Computed values

Compound  Symmetry  Method  Result  expt.
corundum-type divanadium trioxide  -  rev-vdW-DF2  longitudinal sound velocity 8.18 km/s; transverse sound velocity 4.36 km/s; Debye temperature 673 K  longitudinal speed of sound 7.517 km/s (α-Al2O3 type (trigonal), single crystal, 273 K, Hill average, ultrasonic pulse), transverse speed of sound 4.058 km/s (α-Al2O3 type (trigonal), single crystal, 273 K, Hill average, ultrasonic pulse), Debye temperature 580 K
cadmium tin diphosphide chalcopyrite  -  PBE+D3  longitudinal sound velocity 4.59 km/s; transverse sound velocity 2.44 km/s; Debye temperature 274 K  Debye temperature 264 K (chalcopyrite)
NdGaO3  Pnma  revTPSS  longitudinal sound velocity 6.22 km/s; transverse sound velocity 3.34 km/s; Debye temperature 487 K  Debye temperature 514.2 K (77 K, from elastic constants, ultrasonic elastic constants)
γ′-trinickel aluminide  Pm-3m, cubic  DFT (PBEsol)  longitudinal sound velocity 6.57 km/s; transverse sound velocity 3.54 km/s; Debye temperature 521 K  Debye temperature 462 K (from elastic constants, from measured elastic moduli)
PtAs2  Pa-3  rev-vdW-DF2  longitudinal sound velocity 4.95 km/s; transverse sound velocity 2.88 km/s; Debye temperature 358 K  Debye temperature 325 K (approximate)
LaNiC2  Amm2  DFT (r2SCAN)  longitudinal sound velocity 6.16 km/s; transverse sound velocity 3.53 km/s; Debye temperature 483 K  Debye temperature 445 K (orthorhombic Amm2, calorimetric, low-temperature specific heat)
alpha-copper indium selenide  -  r2SCAN+D3  longitudinal sound velocity 4.06 km/s; transverse sound velocity 2.01 km/s; Debye temperature 229 K  longitudinal speed of sound 4.143 km/s (polycrystal, 295 K, ultrasonic pulse-echo), transverse speed of sound 2.1 km/s (diamond-like, literature experiment), Debye temperature 221.9 K (chalcopyrite)
alpha-dibismuth tritelluride  -  r2SCAN+D3  longitudinal sound velocity 2.64 km/s; transverse sound velocity 1.55 km/s; Debye temperature 151 K  longitudinal speed of sound 2600 m/s (bulk reference value), transverse speed of sound 1.55 km/s (polycrystal, 300 K, resonant ultrasound), Debye temperature 155 K (calorimetric, near 0 K, from T^3 law)
Ba2BiFeS5  Pnma, orthorhombic  r2SCAN+rVV10  longitudinal sound velocity 3.61 km/s; transverse sound velocity 2.06 km/s; Debye temperature 226 K  -
PrNi5  P6/mmm, hexagonal  RPBE  longitudinal sound velocity 5.01 km/s; transverse sound velocity 2.68 km/s; Debye temperature 363 K  Debye temperature 230 K (hexagonal)
niobium iron antimonide (NbFeSb)  F-43m, cubic  rVV10  longitudinal sound velocity 5.61 km/s; transverse sound velocity 3.04 km/s; Debye temperature 383 K  Debye temperature 375 K (polycrystal, calorimetric, C/T vs T² fit below 11 K)
rock-salt europium monotelluride  -  DFT (r2SCAN)  longitudinal sound velocity 3.27 km/s; Debye temperature 193 K  Debye temperature 189 K (NaCl type, from elastic constants)
K4Si23  Pm-3n  r2SCAN+rVV10  longitudinal sound velocity 8.14 km/s; transverse sound velocity 4.95 km/s; Debye temperature 598 K  Debye temperature 577 K (type-I clathrate)
Nd3Ni13B2  P6/mmm  BEEF-vdW  longitudinal sound velocity 5.24 km/s; transverse sound velocity 2.83 km/s; Debye temperature 393 K  Debye temperature 285.9 K (from data over 0.3-300 K)
elemental silicon-I  -  DFT (PBEsol)  longitudinal sound velocity 8.69 km/s; transverse sound velocity 5.14 km/s; Debye temperature 621 K  longitudinal speed of sound 9.05 km/s, transverse speed of sound 5.344 km/s (cubic, 0 K), Debye temperature 658 K (diamond)
ferroelectric LiTaO3  R3c  MS2  longitudinal sound velocity 5.88 km/s; transverse sound velocity 3.51 km/s; Debye temperature 528 K  longitudinal speed of sound 6.2 km/s (single crystal), transverse speed of sound 3.514 km/s (trigonal, 298 K, Hill average of measured adiabatic single-crystal elastic constants), Debye temperature 504 K (from elastic constants, tantalum-rich crystal)
blue gold (AuIn2)  -  r2SCAN+rVV10  longitudinal sound velocity 3.25 km/s; transverse sound velocity 1.52 km/s; Debye temperature 178 K  Debye temperature 187 K (CaF2 type, calorimetric, from 1.4-4.2 K heat capacity, low-temperature calorimetry)
germanium-I  -  vdW-DF2  longitudinal sound velocity 4.39 km/s; transverse sound velocity 2.74 km/s; Debye temperature 300 K  longitudinal speed of sound 5.41 km/s, transverse speed of sound 3.1 km/s (293 K), Debye temperature 360 K (approximate value)
cerium hexaboride (CeB6)  Pm-3m, cubic  DFT-LDA  longitudinal sound velocity 8.39 km/s; transverse sound velocity 5.02 km/s; Debye temperature 750 K  Debye temperature 381 K (298 K, from elastic constants)
europium oxysulfate (Eu2O2(SO4))  C2/c, monoclinic  r2SCAN+D3  longitudinal sound velocity 5.40 km/s; transverse sound velocity 2.77 km/s; Debye temperature 398 K  Debye temperature 360 K (powder, calorimetric, common value for Y, La, Eu compounds, ±50 K)
chromium aluminium carbide MAX phase  -  DFT (PBEsol)  longitudinal sound velocity 8.50 km/s; transverse sound velocity 5.15 km/s; Debye temperature 766 K  longitudinal speed of sound 7550 m/s (211 MAX phase), transverse speed of sound 4770 m/s (211 MAX phase), Debye temperature 648 K (211 MAX phase, calorimetric)
zinc-blende indium monophosphide  -  DFT (PBEsol)  longitudinal sound velocity 4.80 km/s; transverse sound velocity 2.60 km/s; Debye temperature 291 K  longitudinal speed of sound 4.99 km/s, transverse speed of sound 3.103 km/s (zincblende, 300 K, one of two shear modes), Debye temperature 321 K (zincblende, 300 K)
B2 thallium monobromide  -  vdW-DF3-opt2  longitudinal sound velocity 2.31 km/s; transverse sound velocity 1.21 km/s; Debye temperature 129 K  longitudinal speed of sound 2.142 km/s (CsCl type, single crystal, 298 K, Hill average of single-crystal constants, ultrasonic pulse), transverse speed of sound 1.096 km/s (CsCl type, single crystal, 298 K, Hill average of single-crystal constants, ultrasonic pulse), Debye temperature 115 K (from elastic constants)
A15 niobium-three-tin  Pm-3n, cubic  vdW-DF-cx  longitudinal sound velocity 5.00 km/s; transverse sound velocity 2.01 km/s; Debye temperature 257 K  Debye temperature 228 K (calorimetric, low-temperature limit)